DFT results

1. β-Si<sub>3</sub>N<sub>4</sub> [P6<sub>3</sub>/m]: LAK (remark: doubtful: it includes the strain energy of another functional's geometry) energy of formation -1.28 eV/atom; vs experimental value: formation enthalpy -828 kJ/mol (powder, 298.15 K, fluorine combustion calorimetry)
2. Li<sub>7</sub>InO<sub>4</sub> [C2/m]: SevenNet-l3i5 (machine-learned potential) lowest optical phonon at the zone centre (negative if imaginary) -100.8 cm⁻¹
3. TiZr<sub>2</sub>HfS<sub>8</sub> [Pmm2]: AM05 largest spin moment on one atom 0.117 μB
4. PbCsBr<sub>2</sub>I [P4/mmm], +0.8% uniaxial strain along [110]: DFT (PBEsol) calculated band gap 1.26 eV
5. Fe<sub>2</sub>KP<sub>2</sub> [I4/mmm]: DFT (PBEsol) volume 17.4 Å³/atom
6. Fe2CoPdNi4 [Pmmm], -2.25% uniaxial strain along [010]: PET-OMat-S (machine-learned potential) volume 11.6 Å³/atom
7. scheelite ZrGeO<sub>4</sub>: DFT (PBE) volume 10.8 Å³/atom; vs experimental value: volume 10.41 Å³/atom (diffraction)
8. In2PSb [P-4m2]: DFT (PBEsol) lattice constant a 4.379 Å, lattice constant c 6.215 Å, density 5.328 g/cm³, mean distance to the nearest neighbour 2.642 Å, shortest distance from P to its first shell of neighbours 2.597 Å, longest distance from P to its first shell of neighbours 2.597 Å
9. ZrTaGe2 [Pmm2], at 10 GPa: DFT (PBEsol) volume 16.6 Å³/atom
10. stannite GaZn<sub>2</sub>CuS<sub>4</sub>, +1.5% uniaxial strain along [001]: DFT (PBEsol) lowest optical phonon at the zone centre (negative if imaginary) 88.63 cm⁻¹, mean electronic relative permittivity 7.207, long-wavelength refractive index (mean over directions) 2.684
11. Mo7CrN8 [Pmm2], +2.4% biaxial strain in the (001) plane: DFT (PBEsol) (remark: doubtful) energy relative to the unstrained cell 26.15 meV/atom
12. Ga<sub>3</sub>NPAs [P3m1], -1.2% biaxial strain in the (11-20) plane: DFT (PBE) density of states within about 0.2 eV of the Fermi level 0.081 states/eV per atom, energy relative to the unstrained cell 2.667 meV/atom, mean in-plane stress, positive in tension -1.964 GPa